Simulation summary

tetragonal TiCo2Al intermetallic (space group P4/mmm) by MACE-MPA-0 (machine-learned potential) => stiffness matrix element C44 101.9 GPa, νH 0.306, longitudinal sound velocity vl (polycrystalline) 6.638 km s⁻¹, polycrystalline shear wave velocity 3.509 km s⁻¹, Debye temperature ΘD from the average sound velocity 505.7 K
trigonal tungsten molybdenum nitride W3Mo5N8 (space group P-3m1) by PET-OMat-S (machine-learned potential) => stiffness matrix element C44 212.0 GPa, νH 0.261, longitudinal sound velocity vl (polycrystalline) 7.377 km s⁻¹, polycrystalline shear wave velocity 4.198 km s⁻¹, Debye temperature ΘD from the average sound velocity 641.1 K
tetragonal GeSi2C3 (space group I-4m2) by PET-OMat-S (machine-learned potential) => stiffness matrix element C44 206.3 GPa
tetragonal lithium tungsten oxide Li4WO4 (space group I4/mmm) by MACE-MPA-0 (machine-learned potential) => stiffness matrix element C44 34.06 GPa, νH 0.291, longitudinal sound velocity vl (polycrystalline) 5.834 km s⁻¹, polycrystalline shear wave velocity 3.168 km s⁻¹, Debye temperature ΘD from the average sound velocity 468.3 K
tetragonal NiAl5 intermetallic (space group P4/mmm) by EAM (force field) => stiffness matrix element C44 36.40 GPa, νH 0.330, longitudinal sound velocity vl (polycrystalline) 6.001 km s⁻¹, polycrystalline shear wave velocity 3.022 km s⁻¹, Debye temperature ΘD from the average sound velocity 402.3 K
trigonal copper gallium indium oxide Cu2GaInO4 (space group P-3m1) by SevenNet-0 (machine-learned potential) => stiffness matrix element C44 13.65 GPa
rhombohedral Al4PAs3 (space group R3m) by MACE-MPA-0 (machine-learned potential) => stiffness matrix element C44 32.71 GPa
K3SbS3 (space group R3c) by PET-OMAD-S (machine-learned potential) => stiffness matrix element C44 10.98 GPa, νH 0.239, longitudinal sound velocity vl (polycrystalline) 3.313 km s⁻¹, polycrystalline shear wave velocity 1.941 km s⁻¹, Debye temperature ΘD from the average sound velocity 208.9 K
trigonal niobium vanadium oxide NbV2O6 (space group P-3m1) by MACE-MPA-0 (machine-learned potential) => stiffness matrix element C44 122.5 GPa
LaScIn6 (space group P4/mmm) by SevenNet-l3i5 (machine-learned potential) => stiffness matrix element C44 14.91 GPa
cubic PdCd3 intermetallic (space group Pm-3m) by GGA-PBE => stiffness matrix element C44 39.12 GPa, νH 0.364, longitudinal sound velocity vl (polycrystalline) 3.483 km s⁻¹, polycrystalline shear wave velocity 1.611 km s⁻¹, Debye temperature ΘD from the average sound velocity 201.8 K
rhombohedral magnesium zinc selenide Mg6ZnSe7 (space group R-3m) by MACE-MPA-0 (machine-learned potential) => stiffness matrix element C44 35.99 GPa
cubic platinum (Pt) (space group Fm-3m) by GGA-PBE => stiffness matrix element C44 61.47 GPa [expt.: C44 = 76 GPa (fcc)]
tetragonal ZrHfCN (space group P4/mmm) by SevenNet-l3i5 (machine-learned potential) => stiffness matrix element C44 129.6 GPa, νH 0.258, longitudinal sound velocity vl (polycrystalline) 6.774 km s⁻¹, polycrystalline shear wave velocity 3.872 km s⁻¹, Debye temperature ΘD from the average sound velocity 553.0 K
trigonal GeSi2C2Sn (space group P3m1) by SevenNet-0 (machine-learned potential) => stiffness matrix element C44 37.74 GPa
wurtzite mercury telluride (space group P63mc), starting prototype: wurtzite by GGA-PBEsol => stiffness matrix element C44 11.34 GPa, νH 0.352, longitudinal sound velocity vl (polycrystalline) 2.753 km s⁻¹, polycrystalline shear wave velocity 1.315 km s⁻¹, Debye temperature ΘD from the average sound velocity 135.1 K [expt.: HgTe (F-43m): Poisson's ratio = 0.35 (290 K, Hill average from single-crystal stiffnesses), longitudinal speed of sound = 2.76 km/s (298 K); HgTe (sphalerite, F-43m): Debye temperature = 142 K (0 K)]
cubic perovskite yttrium orthoaluminate by GGA-PBEsol => stiffness matrix element C44 153.0 GPa, νH 0.221, longitudinal sound velocity vl (polycrystalline) 8.693 km s⁻¹, polycrystalline shear wave velocity 5.202 km s⁻¹, Debye temperature ΘD from the average sound velocity 797.1 K [expt.: YAlO3 (Pnma): longitudinal speed of sound = 8.13 km/s (at room temperature, from the elastic moduli and density); YAlO3 (perovskite structure, Pnma): transverse speed of sound = 4.57 km/s (polycrystal)]
cubic palladium (Pd) (space group Fm-3m) by GGA-PBEsol => stiffness matrix element C44 84.20 GPa [expt.: C44 = 71.2 GPa (fcc, 0 K)]
tetragonal Ti2TaAlRu4 intermetallic (space group P4/mmm) by PET-OMat-S (machine-learned potential) => stiffness matrix element C44 98.35 GPa, νH 0.276, longitudinal sound velocity vl (polycrystalline) 6.005 km s⁻¹, polycrystalline shear wave velocity 3.340 km s⁻¹, Debye temperature ΘD from the average sound velocity 451.6 K
tetragonal Ba2Ca3As2O2 (space group I4/mmm) by PET-OMat-S (machine-learned potential) => stiffness matrix element C44 19.61 GPa, νH 0.243, longitudinal sound velocity vl (polycrystalline) 4.319 km s⁻¹, polycrystalline shear wave velocity 2.517 km s⁻¹, Debye temperature ΘD from the average sound velocity 282.9 K
tetragonal indium aluminum nitride InAlN2 (space group P-4m2), lattice parameters set to GaAlN2 values by PET-MAD-S 1.6 (machine-learned potential) => stiffness matrix element C44 108.0 GPa, νH 0.391, longitudinal sound velocity vl (polycrystalline) 8.034 km s⁻¹, polycrystalline shear wave velocity 3.398 km s⁻¹, Debye temperature ΘD from the average sound velocity 515.9 K
BiSmCuO4 (space group I4mm) by MACE-MPA-0 (machine-learned potential) => stiffness matrix element C44 33.68 GPa, νH 0.292, longitudinal sound velocity vl (polycrystalline) 4.430 km s⁻¹, polycrystalline shear wave velocity 2.401 km s⁻¹, Debye temperature ΘD from the average sound velocity 331.0 K
trigonal SiGe (space group P-3m1) by MACE-MPA-0 (machine-learned potential) => stiffness matrix element C44 39.59 GPa, νH 0.259, empirically estimated Vickers hardness 6.771 GPa, longitudinal sound velocity vl (polycrystalline) 5.993 km s⁻¹, polycrystalline shear wave velocity 3.419 km s⁻¹, Debye temperature ΘD from the average sound velocity 405.0 K
tetragonal scandium aluminum arsenide ScAlAs2 (space group P4/mmm) by PET-OMat-S (machine-learned potential) => stiffness matrix element C44 28.59 GPa, νH 0.275, longitudinal sound velocity vl (polycrystalline) 5.470 km s⁻¹, polycrystalline shear wave velocity 3.049 km s⁻¹, Debye temperature ΘD from the average sound velocity 371.8 K